La2ScAlO6 (P4/mmm); B3LYP; computed band gap 4.8 eV
Lu2FeCoC2 (Pmmm, no. 47); PET-OMat-S (machine-learned potential); lowest optical phonon at the zone centre (negative if imaginary) 94.94 cm⁻¹
ordered CuInS0.5Se1.5 (C2, no. 5), +4.5% (100) biaxial strain; DFT (LDA); energy relative to the unstrained cell 17.85 meV/atom; mean in-plane stress, positive in tension 2.786 GPa
ordered Ti0.25Zr0.5Hf0.25Si (Pmm2, no. 25); DFT-r2SCAN (remark: doubtful: it includes the strain energy of another functional's geometry); formation energy -0.5 eV per atom
KLaHf2O6 (Amm2, no. 38); DFT-r2SCAN; density 7.546 g/cm³; mean distance to the nearest neighbour 2.191 Å; lattice constant a 8.269 Å; lattice constant b 5.785 Å; lattice constant c 5.805 Å; mean distance from the La site to its first shell of neighbours 2.626 Å
1T-SnSe2 (P-3m1, no. 164); DFT-r2SCAN; computed band gap 0.6 eV; vs experiment: band gap 1.23 eV (piezoreflectance and absorption)
ordered Sn0.25Si0.75O2 (Cmmm, no. 65); GW (G₀W₀@PBE); computed smallest direct gap 5.768 eV
orthorhombic ZnGeN2 (Pna21); PET-OMAD-S (machine-learned potential); energy relative to the Ima2 structure -454.5 meV/atom
In4B4As3P5 (Pmm2); PBE+D3; density of states within about 0.4 eV of the Fermi level 0.102 states/eV per atom
V6GaSi (Pm-3, no. 200), -4.5% (001) biaxial strain; DFT (LDA); density of states within about 0.2 eV of the Fermi level 1.157 states/eV per atom
LuRu3B2 (P6/mmm, no. 191); DFT-PBEsol; volume 13 Å³ per atom; vs experiment: volume 12.88 Å³/atom (diffraction)
ZnCu2 (I4/mmm, no. 139), -1% (001) biaxial strain; PET-MAD-S 1.6 (machine-learned potential); energy relative to the unstrained cell 0.306 meV/atom; mean in-plane stress, positive in tension -0.362 GPa
Mn2FePtNi4 (Pmm2, no. 25), -1.5% (010) biaxial strain; DFT-r2SCAN; magnetic moment 1.6 μB per atom
SnSi5Ge6 (Pm, no. 6), -1.6% uniaxial deformation along [100]; DFT-PBE; volume 23 Å³ per atom
SiO2 (P6322), -1.2% biaxial strain in the (0001) plane; Tersoff (force field); lowest optical phonon at the zone centre (negative if imaginary) -185.0 cm⁻¹
ordered Ga0.5Al0.5As (F-43m, no. 216); AM05 (remark: doubtful: it includes the strain energy of another functional's geometry); formation energy -0.4 eV per atom
rutile GeO2, relaxed from the rutile structure; DFT-PBE (remark: doubtful); static dielectric constant 15; vs experiment: static permittivity 14.5 (single crystal, in the basal plane, infrared reflectance)
In2GaAl3N6 (Cm, no. 8), -0.75% (001) biaxial strain; DFT-PBEsol; hole mass (harmonic mean over directions) 1.302 m_e; energy relative to the unstrained cell 1.405 meV/atom; mean in-plane stress, positive in tension -2.372 GPa
VWO5 (Pmn21); BLYP; magnetic moment 0.1 μB per atom
SnSi6C7 (R3m), +6.75% shear strain between [0001] and [1-100]; GFN1-xTB (tight binding); computed smallest direct gap 2.260 eV
Fe4CuNi2 (R-3m, no. 166); WC; magnetic moment 1.7 μB per atom
Ca2Mn3O8 (C2/m); DFT-PBEsol; volume 11 Å³ per atom; vs experiment: volume 11.53 Å³/atom (diffraction)
t-Te, -1.5% (10-10) biaxial strain; PET-OMAD-S (machine-learned potential); lowest optical phonon at the zone centre (negative if imaginary) 55.69 cm⁻¹
PdCuSnBi (Pmm2, no. 25); DFT-PBEsol (remark: doubtful: it includes the strain energy of another functional's geometry); formation energy -0.2 eV per atom
Nb2RuPt (P4/mmm, no. 123); DFT-r2SCAN; density 12.49 g/cm³; mean distance to the nearest neighbour 2.769 Å; lattice constant a 2.878 Å; lattice constant c 7.734 Å; mean distance from the Pt site to its 12 nearest neighbours 2.882 Å
wurtzite ZnSe (P63mc); vdW-DF-cx; lowest optical phonon at the zone centre (negative if imaginary) 59.33 cm⁻¹
ordered InGa0.5Al0.5O3 (P-6m2, no. 187), under biaxial strain of -4.5% in the (0001) plane, other dimensions fixed; DFT-PBE; lowest optical phonon at the zone centre (negative if imaginary) 88.66 cm⁻¹; mean electronic relative permittivity 3.991; long-wavelength refractive index (mean over directions) 1.998; birefringence (extraordinary less ordinary index) -0.023
Ti2WAl9 (P4/mmm, no. 123); PET-OMat-S (machine-learned potential); bulk modulus 108 GPa
GaN; mBJ; computed smallest direct gap 2.912 eV; vs experiment: band gap 3.5 eV (bulk)
WCrO6 (P4/mmm, no. 123); DFT-PBE; volume 13 Å³ per atom
GeBiSbTe4 (P2), -2.4% biaxial strain in the (001) plane; DFT-PBE; lattice constant a 7.231 Å; lattice constant b 8.944 Å; lattice constant c 7.541 Å; density 6.567 g/cm³; mean distance to the nearest neighbour 2.888 Å; shortest distance from Bi to its first shell of neighbours 2.971 Å
HfNbO4 (P-4m2, no. 115); vdW-DF-cx; density of states within about 0.2 eV of the Fermi level 0.648 states/eV per atom